Compound  Symmetry  System  Method  Remark  Volume per atom [Å3/atom]  expt.
tetragonal Hf3ZrC4  P4/mmm, No. 123  -  PBE  -  13  -
tetragonal Li2PbTiO4  I-4m2, No. 119  at 2 GPa  LDA+U  -  12  -
rhombohedral Y4CdAs4S  R3m, No. 160  -  PET-OMat-S+D3(BJ) (machine-learned potential)  -  32  -
cubic mercury(II) phosphide (Hg3P2)  Ia-3, No. 206  -  r2SCAN  -  25  -
orthorhombic TiGeO4  Pmn2_1, No. 31  -  MACE-MPA-0 (machine-learned potential)  -  10  -
trigonal Ta3NbS7Se  P3m1, No. 156  -3% biaxial strain in the (0001) plane  PBE+D3(BJ)  -  18  -
trigonal In4GaAlP6  P3m1, No. 156  -  PBEsol  -  24  -
MgZnO2  P4mm  +0.75% uniaxial strain along [001]  PET-OMAD-S (machine-learned potential)  -  10  -
monoclinic niobium oxide arsenate (NbAsO5)  Cc, No. 9  -  PBE  -  13  -
trigonal Sn2GeTe3  P-3m1, No. 164  +0.8% biaxial strain in the (10-10) plane  PBEsol  -  29  -
trigonal SrGeMoO6  P312, No. 149  -  PBE  -  14  -
orthorhombic MgZn2O3  Imm2, No. 44  -2.4% uniaxial strain along [001]  SevenNet-0 (machine-learned potential)  -  12  -
rhombohedral ZrSiC2  R3m, No. 160  +1.5% biaxial strain in the (0001) plane  PBE  -  14  -
InGaN2  P-4m2  -  PBE+D3  -  14  -
tetragonal lead titanate  -  +2% biaxial strain in the (110) plane  PBE  doubtful: it relaxed to a cell whose proportions differ from the given one's by over 8%  15  unstrained PbTiO3 (P4mm): volume 12.68 Å³/atom (298 K, diffraction)
orthorhombic Ba3Ti2SnO9  Cmmm, No. 65  -0.75% biaxial strain in the (010) plane  PBEsol  -  13  -
baddeleyite (zirconia)  -  +0.75% uniaxial strain along [010]  PET-MAD-S 1.6 (machine-learned potential)  -  12  unstrained ZrO2 (P21/c): volume 11.74 Å³/atom (diffraction)
monoclinic BiSbSe3  Cc, No. 9  +2% biaxial strain in the (100) plane  PBE  -  31  -
tetragonal LaNi2Ge2  I4/mmm, No. 139  -  PBEsol  -  17  -
tetragonal PbSn4S5  I4/mmm, No. 139  +1% uniaxial strain along [001]  PBEsol  -  24  -
Cd3HgZn2Te6  P3m1  at 3 GPa  PBE  -  32  -
monoclinic Hf4AuCuAl6  C2/m, No. 12  +1% biaxial strain in the (001) plane  PET-OMat-S (machine-learned potential)  -  17  -
Al4Se3S  P3m1  +1.5% biaxial strain in the (0001) plane  MACE-MPA-0+D3(BJ) (machine-learned potential)  -  24  -
InAlSb2  P-4m2  -2.25% biaxial strain in the (001) plane  LDA  -  30  -
tetragonal GaSc4Al2N7  I4mm, No. 107  -  PBE  -  11  -
monoclinic SiGe  P2_1/m, No. 11  +2% biaxial strain in the (001) plane  r2SCAN  -  22  -
rhombohedral MgZnHf2O6  R3, No. 146  -  PBEsol  -  11  -
tetragonal VSbO3  P4mm, No. 99  -  rev-vdW-DF2  not the ground state  12  -
orthorhombic NiIn4  Ccce, No. 68  -1% biaxial strain in the (001) plane  PBEsol  -  22  -
rhombohedral CsPt2Se3  R-3m, No. 166  -  PBE  -  30  -
AgInSTe  I212121  -2.25% uniaxial strain along [010]  PBEsol  -  28  -
gallium-I  -  -  RPBE  -  22  volume 19.47 Å³/atom (diffraction)